When InP (F-43m) is measured, a = 5.87 Å (300 K) and the density is 4.81 g/cm³. With PBEsol, we obtain for zinc-blende InP (F-43m) a lattice constant a of 5.874 angstrom, a ρ_calc of 4.779 g/cm^3 and a mean distance to the closest neighbouring atom of 2.543 angstrom. Experiment gives AlSb (F-43m) at ambient pressure a volume of 28.86 Å³/atom (diffraction). Calculations on aluminum antimonide (under 0.5 GPa pressure) with PBEsol yield a volume per atom of 28.9 Å^3/atom. Calculations on gallium(III) nitride ((0001)-plane biaxial strain: -3%, cell clamped out of plane) with PBEsol yield an E(ε) − E(0) of 34.91 meV/atom. With WC, we obtain for ZnSr₂As₂ (#139) (remark: doubtful: it includes the strain energy of another functional's geometry) a heat of formation of -0.83 eV per atom. Calculations on SbBN₂ (#115) with PET-OMAD-S (machine-learned potential) yield a volume per atom of 10.3 Å^3/atom. In the lab, unstrained KF (rocksalt, Fm-3m) shows a band gap of 10.9 eV (80 K, direct, Γ15(3/2)-Γ1 interband threshold, optical absorption). Calculations on rocksalt potassium fluoride ((001)-plane biaxial strain: +2%, cell clamped out of plane) with PBE0@PBE yield a computed direct band gap of 8.961 eV. With rSCAN, we obtain for ZnBeSe₂ (#156) a heat of formation of -0.85 eV per atom. As measured, CsBr (Pm-3m) has a band gap of 7.18 eV. With GW (G0W0@PBEsol), we obtain for rock-salt CsBr (Fm-3m) a computed energy gap of 6.84 eV. Calculations on Li3As (P63/mmc) (on the lattice of Li3P) with TASK yield a harmonic mean of the directional hole effective masses of 0.635 m_e. Calculations on CuAu-ordered Ga₀.₅Al₀.₅As (#115) with PBEsol yield a computed energy gap of 1.00 eV. Calculations on VTaC (#156) with PET-MAD-S 1.6 (machine-learned potential) yield an arithmetic mean of the Voigt and Reuss shear moduli of 117.7 GPa, a modulus of elasticity (Hill average) of 300.2 GPa, a c11 of 424.0 GPa, a c12 of 95.96 GPa, a c13 of 128.5 GPa and a c33 of 453.1 GPa. Experiment gives GaSb (F-43m) a band gap of 0.68 eV (sphalerite, 298 K). With LDA, we obtain for gallium antimonide (remark: doubtful: so small a gap may close between the k-points) a computed energy gap of 0.08 eV. Experimentally, unstrained MgO (Fm-3m) has a transverse speed of sound of 5.968 km/s (polycrystal, 99.95% dense, 295 K, ultrasonic interferometry) and a Debye temperature of 950 K (from elastic constants, approximate value). Experimentally, unstrained MgO (rock salt, Fm-3m) has a longitudinal speed of sound of 9.699 km/s (298 K, Hill average from single-crystal constants, ultrasonic pulse). With PBEsol, we obtain for MgO (Fm-3m) (+4.5% shear strain between [110] and [001]) a longitudinal wave speed c_L in a polycrystal of 9.514 km s⁻¹, a v_t (polycrystal) of 5.899 km s⁻¹ and an elastic-constant Debye temperature T_D of 918.6 K. Experimentally, NiBi (P63/mmc) has a band gap of 0 eV (B8_1, a metal, no gap). Calculations on NiAs-type nickel bismuthide with SCAN yield a computed energy gap of 0.00 eV. With PET-OMAD-S (machine-learned potential), we obtain for NbW (#221) (fixed WMo cell) (remark: without LO-TO splitting) an ω_max(Γ) of 261 cm⁻¹. Calculations on iridium diselenide (#136) with LDA yield a density of states N(E) averaged over approximately E_F ± 0.2 eV of 1.082 states/eV per atom. Calculations on Pb₃Se₂Te (#164) with PBEsol yield a volume per atom of 30.0 Å^3/atom. With PBE, we obtain for face-centered cubic zirconium a density of states N(E) averaged over approximately E_F ± 0.2 eV of 1.520 states/eV per atom, a ⟨v_F⟩ of 4.770 10⁵ m/s, an isotropically averaged Drude plasma energy of 6.536 eV and a mean ρ_0 × λ over crystal directions of 5.919 10⁻¹⁶ Ω m². With PBEsol, we obtain for Au₃CuSc₄ (#229) a heat of formation of -0.68 eV per atom. Experiment gives Si0.5Ge0.5 (alloy, amorphous) an optical gap of 1.45 eV (film, hydrogenated a-Si,Ge:H, about 50 at.% Ge, glow discharge, Tauc plot). Calculations on wurtzite SiGe (P63mc) (-2.4% biaxial strain in the (0001) plane) with r²SCAN yield a computed energy gap of 0.53 eV. With PBEsol, we obtain for Cd₂SrGe₂ (#139) a heat of formation of -0.34 eV per atom. Calculations on Nb₂TaC₃ (#164) with PET-MAD-S 1.6 (machine-learned potential) yield a heat of formation of -0.71 eV per atom. Calculations on W₂Ti (#139) with PBEsol yield a density of states N(E) averaged over approximately E_F ± 0.2 eV of 0.935 states/eV per atom, a ⟨v_F⟩ of 4.458 10⁵ m/s, an arithmetic mean of the Voigt and Reuss shear moduli of 64.77 GPa, a modulus of elasticity (Hill average) of 177.5 GPa, a c11 of 357.8 GPa and a c12 of 166.9 GPa. Calculations on TaP (P63/mmc) with r²SCAN (remark: doubtful) yield a density of states N(E) averaged over approximately E_F ± 0.2 eV of 0.564 states/eV per atom. Measurements on HgTe (F-43m) find a shear modulus of 14.6 GPa (290 K, Hill average from single-crystal stiffnesses), a Young's modulus of 39.4 GPa (290 K, Hill average from single-crystal stiffnesses), a C11 of 54.8 GPa (zincblende, 290 K), a C12 of 38.1 GPa (zincblende, 290 K) and a C44 of 20.4 GPa (single crystal, 290 K). With PBEsol, we obtain for coloradoite (mercuric telluride) an arithmetic mean of the Voigt and Reuss shear moduli of 14.08 GPa, a modulus of elasticity (Hill average) of 38.01 GPa, a c11 of 52.59 GPa, a c12 of 36.82 GPa, a c44 of 20.75 GPa and a largest normal-mode wavenumber at the simulation cell's Brillouin-zone center of 132.5 cm⁻¹. With PBEsol, we obtain for Ga₂Y (#191) (under 4 GPa pressure) a resistivity–mean free path product in the basal plane of 12.73 10⁻¹⁶ Ω m² and a product of resistivity and electron mean free path along the c direction of 19.02 10⁻¹⁶ Ω m². Calculations on VTi₃CN₃ (#99) with SevenNet-l3i5 (machine-learned potential) yield a volume per atom of 9.6 Å^3/atom. Calculations on ordered Sc₀.₅In₀.₅N (#156) with PET-MAD-S 1.6 (machine-learned potential) (remark: without LO-TO splitting) yield an ω_max(Γ) of 556 cm⁻¹. With PBEsol, we obtain for AlNiRuTi (#99) a volume per atom of 13.1 Å^3/atom. Calculations on Pt₂Li (#227) with PET-OMAD-S (machine-learned potential) yield a longitudinal wave speed c_L in a polycrystal of 4.457 km s⁻¹, a v_t (polycrystal) of 2.468 km s⁻¹ and an elastic-constant Debye temperature T_D of 321.5 K. Calculations on AlBPSb (#156) (under 6 GPa pressure) with PBE0 yield a computed direct band gap of 2.907 eV. Calculations on CsNaF2 (P4/mmm) with PBEsol yield a bulk modulus B of 30 GPa.